Be<sub>2</sub>Cd<sub>2</sub>SeTe<sub>3</sub> (Amm2) by GGA-PBEsol -> bulk modulus 52 GPa
Ge3S4Te2 (P3m1) by rVV10 -> mean atomic volume 23.3 Å³/atom
Cs<sub>2</sub>Ag<sub>2</sub>HfSe<sub>3</sub>S (P1) by r²SCAN -> a-axis lattice constant 6.274 Å, unit cell dimension b 6.295 Å, c-axis length 7.847 Å, calculated density 5.430 g/cm³, average distance from each atom to its closest neighbor 2.765 Å
ScPdNiIn (F-43m) by MACE-MPA-0 (machine-learned potential) -> Hill shear modulus 36.23 GPa, isotropic Young's modulus in the Voigt–Reuss–Hill (VRH) scheme 97.67 GPa, elastic stiffness coefficient c<sub>11</sub> 129.1 GPa, elastic stiffness coefficient c<sub>12</sub> 95.82 GPa, elastic stiffness coefficient c<sub>44</sub> 60.59 GPa, ν (Hill average) 0.348
BaLa<sub>3</sub> (P4/mmm) by GGA-PBEsol -> elastic stiffness coefficient c<sub>13</sub> 13.12 GPa, elastic stiffness coefficient c<sub>33</sub> 35.02 GPa, elastic stiffness coefficient c<sub>44</sub> 17.67 GPa, directionally averaged bare plasma frequency 4.011 eV, basal-plane Drude plasma energy ħω_p 4.161 eV, c-axis unscreened plasma energy 3.695 eV
Mg<sub>4</sub>Bi<sub>2</sub>AsPO<sub>12</sub> (Amm2) by DFT-LDA -> electron effective mass m* 0.79 m_e
TiSiO<sub>4</sub> (I4<sub>1</sub>/a) by SevenNet-0 (machine-learned potential) -> lowest zone-center optical phonon frequency (negative if imaginary) 173.9 cm⁻¹
GaIn<sub>3</sub>PAs<sub>3</sub> (Pmm2) by DFT-LDA -> calculated bandgap 0.00 eV
Be2Zn2Te3Se (Pm) by r2SCAN+D3(BJ)-ATM (remark: doubtful: it includes the strain energy of another functional's geometry) -> mixing enthalpy with respect to Pmc21 BeZnTe<sub>2</sub> and Pmc21 BeZnSe<sub>2</sub> 30.66 meV/atom
ScAu2Sn (P4/mmm) by PET-OMat-S (machine-learned potential) -> bulk modulus 91 GPa
PbB2ZrS3O3 (P1) by GGA-PBEsol -> lowest zone-center optical phonon frequency (negative if imaginary) 55.38 cm⁻¹, average electronic part of the relative permittivity 6.353, n<sub>∞</sub> (orientational average) 2.521
Au (Fm-3m), -0.75% uniaxial strain along [111] by GGA-PBEsol -> phonon-induced electrical resistivity parallel to the basal plane at room temperature 2.415 uOhm cm, phonon-induced electrical resistivity in the c direction at room temperature 2.341 uOhm cm, λ<sub>ep</sub> 0.167, electron mean free path (EMFP) at room temperature 36.43 nm [expt.: unstrained Au (Fm-3m): resistivity 2.35 μΩ cm (DC), resistivity 2.214 μΩ cm (polycrystal, 293 K, handbook value), electron–phonon coupling constant 0.13 (femtosecond pump-probe reflectivity)]
IrRhIn<sub>2</sub> (P4/mmm) by DFT-LDA -> mean atomic volume 16.1 Å³/atom
TiW<sub>2</sub>Nb<sub>3</sub>C<sub>3</sub> (R3) by MACE-MPA-0 (machine-learned potential) -> mean atomic volume 13.3 Å³/atom
CrCo<sub>5</sub> (P-62m) by GGA-PBEsol (remark: doubtful) -> bulk modulus 245 GPa
YAgSe<sub>2</sub> (P-3m1) by r2SCAN+D3(BJ)-ATM (remark: without LO-TO splitting) -> highest Γ-point phonon frequency 208 cm⁻¹